TiBr2 (Fm-3m); LDA; magnetic moment 0.67 μB per atom
In2AlGaN4 (P3m1, #156), +1.6% strain applied along the [11-20] axis; GFN1-xTB (tight binding); energy relative to the unstrained cell 0.981 meV/atom; uniaxial stress, positive in tension 1.571 GPa
BiSbSTe2 (R3m, #160); PBEsol; volume 28.4 Å³ per atom
Pb2SnTiO6 (P4mm); mBJ; electron effective mass 0.51 electron masses
Fe3CoNi8 (P2/m), +0.75% uniaxial strain along [001]; PBE; longest distance from Fe to its first shell of neighbours 2.541 Å; mean transverse strain -0.243 %
cubic perovskite PTO; PBEsol; volume 12.0 Å³ per atom; vs experiment: PbTiO3 (P4mm): volume = 12.62 Å³/atom (298 K, diffraction)
Co3Pt3Cu2 (R3m, #160); revPBE; magnetic moment 0.77 μB per atom
ordered W0.75Mo0.25Se2 (Pmm2, #25); PBE+D3(BJ); volume 19.8 Å³ per atom
zinc-blende aluminum arsenide; PBEsol0; computed band gap 2.71 eV; vs experiment: band gap = 2.16 eV (approximate)
InGaAlAs3 (Cm, #8); PBEsol; formation energy -0.31 eV per atom
PbSnI6 (R3, #146); PBE+D3(BJ); elastic constant C33 20.58 GPa; elastic constant C44 5.48 GPa; Poisson's ratio (Hill average) 0.301
CsCl-type cesium bromide; HSE06@PBE; computed band gap 5.53 eV; vs experiment: band gap = 7.3 eV
A15 V3Si (Pm-3n), -3% biaxial strain in the (111) plane; AM05; density of states within about 0.2 eV of the Fermi level 1.284 states/eV per atom; energy relative to the unstrained cell 23.23 meV/atom; mean in-plane stress, positive in tension -11.20 GPa
fluorite-type niobium dihydride; WC; bulk modulus 194 GPa
SnSi3Ge4 (I212121); GFN1-xTB (tight binding); volume 24.1 Å³ per atom
SrAl2Te4 (I422, #97); PBEsol; lowest optical phonon at the zone centre (negative if imaginary) 36.10 cm⁻¹
lead(II) bromide (R-3m, #166), R-3m starting geometry (form 1); LDA; volume 32.4 Å³ per atom; vs experiment: PbBr2 (Pnma): volume = 30.34 Å³/atom (diffraction)
Mn2Fe3Ni5 (P2/m, #10), biaxial ε∥ = +3%, (001) plane; MACE-MPA-0 (machine-learned potential); volume 12.0 Å³ per atom
cubic STO (Pm-3m, #221); RPBE; volume 12.5 Å³ per atom; vs experiment: volume = 11.91 Å³/atom (diffraction)
D019 Fe3Sn (P6_3/mmc, #194); r2SCAN; density of states within about 0.2 eV of the Fermi level 0.542 states/eV per atom; spin polarisation near the Fermi level -33.09 %; largest spin moment on one atom 2.713 μB; vs experiment: ordered moment = 2.27 μB (single crystal, for Fe, 2 K, SQUID saturation magnetisation per Fe)
Fe2AsCl, sheet, -1.6% uniaxial strain along a shortest lattice vector; PBE; density of states within about 0.2 eV of the Fermi level 0.464 states/eV per atom; spin polarisation near the Fermi level 34.42 %; largest spin moment on one atom 2.334 μB
GaAlNAs (P3m1, #156), using the GaAlNP cell parameters; PBEsol (remark: doubtful: differences from other cells or methods may come from unequal k-meshes, smearings or other settings; without LO-TO splitting); highest zone-center phonon 572 cm⁻¹
WAl3N2 (Imm2); PBE; formation energy -0.14 eV per atom
tetragonal perovskite BTO; PBEsol (remark: doubtful); hole mass (harmonic mean over directions) 1.226 m_e